SrCdZn in P4/nmm / AM05 / ΔHf: -0.19 eV/atom
HfTiZrPd in P4mm / r²SCAN / ΔHf: -0.31 eV/atom
Ni2CuSn in I-4m2 / BEEF-vdW / mean atomic volume: 13.7 Å^3/atom; vs experiment: Ni2CuSn (Fm-3m): volume = 13.05 Å³/atom (diffraction)
Ca6Si2SO in C2/m / PBEsol / hole effective mass mh* harmonically averaged over directions: 0.198 m_e / shear modulus (VRH average): 23.75 GPa / Hill Young's modulus EH: 61.73 GPa / maximum phonon frequency at Γ (simulation cell): 346.9 cm⁻¹ / ν (Hill average): 0.299 / longitudinal acoustic velocity (polycrystalline average): 5.847 km s⁻¹